Calculations on PbHg(SCN)4 (space group #23) with r2SCAN yield an atomic volume of 21.1 Å3/atom. With PBE, we obtain for BaPtIn2 (space group #63) an atomic volume of 27.6 Å3/atom. With rev-vdW-DF2, we obtain for Ge5Sb2Se8 (space group #8) an atomic volume of 24.3 Å3/atom. With r2SCAN, we obtain for Na2PtH4 (space group #139) an atomic volume of 12.9 Å3/atom. Experiment gives it a volume of 13.49 Å³/atom (diffraction). Calculations on Ba3Pd2 (space group #160) with r2SCAN yield an atomic volume of 41.4 Å3/atom. With r2SCAN, we obtain for Li6TiSi2O9 (space group #36) an atomic volume of 10.1 Å3/atom. With LDA, we obtain for KNbSiO5 (space group #76) an atomic volume of 14.6 Å3/atom. With r2SCAN, we obtain for Hf2SnB2 (space group P63/mmc) an atomic volume of 14.6 Å3/atom. With r2SCAN, we obtain for MgNiIn2 (space group Cmcm) an atomic volume of 19.1 Å3/atom. With r2SCAN+rVV10, we obtain for NaSrAlWO6 (space group #216) an atomic volume of 11.0 Å3/atom. Calculations on Na3YI6 (space group R3) with r2SCAN+rVV10 yield an atomic volume of 37.7 Å3/atom. Calculations on InSb2S4Cl (space group C2/m) with r2SCAN+rVV10 yield an atomic volume of 22.9 Å3/atom. Calculations on HgIn2O4 (space group #227) with r2SCAN yield an atomic volume of 14.3 Å3/atom. With vdW-DF3-opt2, we obtain for orthorhombic SnSe (space group #62) an atomic volume of 27.0 Å3/atom. As measured, SnSe (Fm-3m) has a volume of 27.27 Å³/atom (diffraction). With r2SCAN, we obtain for Rh2TiGa (space group #225) an atomic volume of 14.1 Å3/atom. Calculations on CoTe2 (space group #58) with LDA yield an atomic volume of 20.5 Å3/atom. Experiment gives CoTe2 (Pnnm) a volume of 21.60 Å³/atom (diffraction). Calculations on Cr2B3 (space group #63) with r2SCAN yield an atomic volume of 8.1 Å3/atom. In experiments on Cr2B3 (Cmcm), the volume is 8.10 Å³/atom (diffraction). Calculations on Si5B2O13 (space group #5) with r2SCAN+rVV10 yield an atomic volume of 13.8 Å3/atom. With r2SCAN+rVV10, we obtain for rocksalt LaSb an atomic volume of 34.8 Å3/atom. In experiments on LaSb (Fm-3m), the volume is 33.93 Å³/atom (diffraction). With r2SCAN, we obtain for LaVCrB6 (space group #44) an atomic volume of 9.9 Å3/atom. With r2SCAN+rVV10, we obtain for KSn2SbTe4 (space group P2/m) (no spin) an atomic volume of 32.6 Å3/atom. With r2SCAN+rVV10, we obtain for Sr4As2O (space group I4/mmm) (no spin) an atomic volume of 27.1 Å3/atom. With r2SCAN, we obtain for Y3Pd20Si6 (space group #225) an atomic volume of 15.7 Å3/atom. Calculations on Cs2TiF6 (space group P-3m1) with r2SCAN yield an atomic volume of 18.5 Å3/atom. When it is measured, the volume is 18.59 Å³/atom (295 K, diffraction). Calculations on ZrTi2Mo2 (space group #139) with LDA yield an atomic volume of 16.3 Å3/atom. Calculations on Li3CoNi3Al7 (space group R3m) with PBEsol yield an atomic volume of 12.2 Å3/atom. Calculations on LuAlF6 (space group P42/n) with r2SCAN yield an atomic volume of 14.5 Å3/atom. Calculations on SrTe2I (space group #63) with r2SCAN+rVV10 yield an atomic volume of 34.1 Å3/atom. Calculations on Na4AsH (space group #36) with r2SCAN yield an atomic volume of 20.7 Å3/atom. Calculations on ThGeP2N6 (space group #1) with r2SCAN yield an atomic volume of 11.5 Å3/atom. With LDA, we obtain for Ca2MgGaN3 (space group #8) an atomic volume of 13.6 Å3/atom. Calculations on Cs4ZnGe3Cl12 (space group #160) with r2SCAN+rVV10 yield an atomic volume of 29.4 Å3/atom.